uranium monosilicide (USi) (Pnma, orthorhombic); r2SCAN; V/N: 22.1 Å^3/atom
ThPS (P4/nmm, tetragonal); r²SCAN+rVV10; V/N: 21.4 Å^3/atom
RbMgP (P4/nmm, tetragonal); r2SCAN; V/N: 26.8 Å^3/atom
rubidium tungstate (Rb2WO4) (Fddd, orthorhombic); PBE; V/N: 23.1 Å^3/atom [experiment: Rb2WO4 (C2/m): volume 20.38 Å³/atom (diffraction)]
RbTaSe3 (Cm, monoclinic), NSP calculation; r²SCAN+rVV10; V/N: 28.0 Å^3/atom
La2Cu2Sb3As (P4mm); r²SCAN+rVV10; V/N: 23.7 Å^3/atom
ZrIrAs (Pnma, orthorhombic), NSP calculation; PBE; V/N: 16.9 Å^3/atom
SrThF6 (P42/m, tetragonal), NSP calculation; r²SCAN+rVV10; V/N: 15.7 Å^3/atom
CrGa2 (P6/mmm, hexagonal); PBE; V/N: 15.4 Å^3/atom
CuScTi2S6 (R-3, rhombohedral); r²SCAN+rVV10; V/N: 18.5 Å^3/atom
ThMnCN (Pnma, orthorhombic); r²SCAN+rVV10; V/N: 13.2 Å^3/atom
KCr3SeS4 (C2/m); r2SCAN; V/N: 20.0 Å^3/atom
Hf2ZrTi6 (P6/mmm); r2SCAN; V/N: 19.0 Å^3/atom
CsLaZnTe3 (Cmcm, orthorhombic); r2SCAN; V/N: 39.7 Å^3/atom [experiment: volume 37.97 Å³/atom (153 K, diffraction)]
SrCaSi4 (I-4m2); r2SCAN; V/N: 21.7 Å^3/atom
NaMgMn2O4 (P-1, triclinic); r²SCAN+U; V/N: 10.4 Å^3/atom
KCu(NO3)2 (R-3); r2SCAN; V/N: 12.8 Å^3/atom
RbMgZr2F11 (Cm, monoclinic); r2SCAN; V/N: 13.6 Å^3/atom
TiTaB4 (Pmma, orthorhombic); r2SCAN; V/N: 8.8 Å^3/atom
Eu2H3S3Cl (Pm, monoclinic); r²SCAN+rVV10; V/N: 20.6 Å^3/atom
LiCuS (P-1, triclinic), NSP calculation; r2SCAN; V/N: 17.6 Å^3/atom
La3SbSe3 (C2); r²SCAN+rVV10; V/N: 28.0 Å^3/atom
RePN4 (R-3m, rhombohedral); r²SCAN+rVV10; V/N: 16.8 Å^3/atom
Rb4SnO3 (P-1, triclinic); PBE; V/N: 27.4 Å^3/atom
Ba2NiTaO6 (Fm-3m, cubic); r²SCAN+U; V/N: 13.1 Å^3/atom
Ni3Ga (Pm-3m); PBE; V/N: 11.5 Å^3/atom
Fe2NiP (I-4); r2SCAN; V/N: 11.1 Å^3/atom
Fe2TaIn (Fm-3m), no spin; r2SCAN; V/N: 14.0 Å^3/atom
Ca2LuF7 (Imm2, orthorhombic); HSE06; V/N: 12.3 Å^3/atom
Sc2CuAl3 (Cmcm, orthorhombic); r2SCAN; V/N: 17.0 Å^3/atom
SrCoScO5 (C2/c, monoclinic); r²SCAN+U; V/N: 14.2 Å^3/atom
copper niobium sulfide (Cu3NbS4) (Fmm2, orthorhombic); r²SCAN+rVV10; V/N: 19.4 Å^3/atom [experiment: Cu3NbS4 (P-43m): volume 20.80 Å³/atom (294 K, diffraction)]